First-principles data

| compound | space group | case | experimental value | functional | result |
|---|---|---|---|---|---|
| claudetite (As2O3) | P21/c | on the r2SCAN+rVV10 structure | band gap 4.0 eV (monoclinic) | G0W0@r²SCAN | calculated Eg^dir 6.17 eV |
| tetragonal FeTe | P4/nmm, no. 129 | - | - | r²SCANh | calculated Eg^dir 1.16 eV |
| Th7Rh3 | P6_3mc, no. 186 | - | - | revTPSS | magnetic moment 0.00 μ_B/atom |
| CdCl2-type NiI2 | - | - | a = 3.927 Å (CdCl2 type) | r²SCAN+U+rVV10 | lattice constant a 3.948 Å; unit-cell parameter c 19.915 Å |
| C15 HoPt2 | - | - | - | DFT-PBEsol | formation energy -1.12 eV/atom |
| K2SiO3 | P2_1/c, no. 14 | - | K2SiO3 (phase not stated): formation enthalpy -372.5 kcal/mol (298 K) | rVV10 | formation energy -2.46 eV/atom |
| C54 TiSi2 | Fddd | - | volume 14.14 Å³/atom (diffraction) | optB86b-vdW | atomic volume 14.1 A^3/atom |
| Ti2InC | P63/mmc | - | - | BLYP | formation energy -0.62 eV/atom |
| fluorite-type SrCl2 | Fm-3m, no. 225 | - | shear modulus 14.41 GPa (fluorite, 298 K, Hill average of single-crystal constants, Brillouin scattering elastic constants), Poisson's ratio 0.292, C12 16.4 GPa (195 K, ultrasonic pulse echo), C44 9.45 GPa (fluorite, single crystal, 300 K, ultrasonic) | DFT-r2SCAN | G_iso 14.8 GPa; Young's modulus of a randomly oriented polycrystal 39.2 GPa; isotropic transverse contraction ratio 0.327; elastic stiffness constant C12 19.5 GPa; elastic stiffness constant C13 19.5 GPa; elastic stiffness constant C44 9.6 GPa |
| HoPO4 | I41/amd | - | - | optB88-vdW | elastic stiffness constant C33 369 GPa; elastic stiffness constant C44 76.9 GPa; elastic stiffness constant C66 18.1 GPa |
| tetragonal Mn2Sb | P4/nmm, no. 129 | - | saturation moment per atom 0.627 μB (tetragonal) | r²SCAN0 | magnetic moment 0.31 μ_B/atom |
| CrSb2 | Pnnm | - | a = 6.027, b = 6.874, c = 3.272 Å (diffraction, on the paper's own axes) | optB86b-vdW | lattice constant a 6.006 Å; b-axis length 6.863 Å; unit-cell parameter c 3.291 Å |